Computed values

At the DFT-r2SCAN level, NaGd2Te3 (space group C2/m) shows a ΔH_f of -1.56 eV atom⁻¹. At the DFT-r2SCAN level, VTcAl (space group I4mm) shows a ΔH_f of -0.49 eV atom⁻¹. According to DFT-r2SCAN, CsNi4Sb2 (space group R-3m) has a ΔH_f of -0.23 eV atom⁻¹. According to DFT-r2SCAN, Sc3Bi2Se (space group Fddd) has a ΔH_f of -1.13 eV atom⁻¹. At the r2SCAN+rVV10 level, CuPS (space group Pnma) shows a ΔH_f of -0.30 eV atom⁻¹. At the DFT-r2SCAN level, Li2CuSb (space group F-43m) shows a ΔH_f of -0.48 eV atom⁻¹. According to r2SCAN+rVV10, Fe5B2 (space group C2/c) has a ΔH_f of -0.15 eV atom⁻¹. According to DFT-r2SCAN, CuTiVS4 (space group Pmma) has a ΔH_f of -1.20 eV atom⁻¹. According to DFT-r2SCAN, Fe10GaAl5 (space group I422) has a ΔH_f of -0.09 eV atom⁻¹. According to DFT-PBEsol, Tm6CoBi2 (space group P-62m) has a ΔH_f of -0.50 eV atom⁻¹. According to DFT-r2SCAN, LuGe2 (space group Cmcm) has a ΔH_f of -0.59 eV atom⁻¹. At the DFT-r2SCAN level, CuCrHfSe4 (space group Imma) shows a ΔH_f of -1.02 eV atom⁻¹. At the r2SCAN+rVV10 level, Ag2Al2TeSe3 (space group C2) shows a ΔH_f of -0.62 eV atom⁻¹. According to DFT-r2SCAN, SrCaFeO3Cl (space group P4/nmm) has a ΔH_f of -2.62 eV atom⁻¹. At the r2SCAN+U level, Ni3TeO6 (space group R3) shows a ΔH_f of -1.26 eV atom⁻¹. Measurements on it find a formation enthalpy of -1265 kJ/mol (powder, 298 K, transpiration vapour pressure). According to DFT-r2SCAN, Zn3BeSe4 (space group I-42m) has a ΔH_f of -0.86 eV atom⁻¹. According to DFT-HSE06, CuCdAlS3 (space group Cm) has a ΔH_f of -0.89 eV atom⁻¹. According to r2SCAN+rVV10, CuSbTe2 (space group Pnma) has a ΔH_f of -0.08 eV atom⁻¹. At the DFT-r2SCAN level, tetragonal double perovskite Sr2ZnWO6 shows a ΔH_f of -2.71 eV atom⁻¹. At the DFT-r2SCAN level, Sr3WO6 (space group Fm-3m) shows a ΔH_f of -2.85 eV atom⁻¹. At the DFT-PBEsol level, Sc4Ag3Zn (space group P4/mmm) shows a ΔH_f of -0.33 eV atom⁻¹. At the DFT-r2SCAN level, Sc3TaRu4 (space group I4/mmm) shows a ΔH_f of -0.66 eV atom⁻¹. At the DFT-HSE06 level, Zn2MoO4(TeO3) (space group P2_1) shows a ΔH_f of -1.57 eV atom⁻¹. At the B3LYP level, Cu2SiSe2S (space group Cmc2_1) shows a ΔH_f of -0.46 eV atom⁻¹.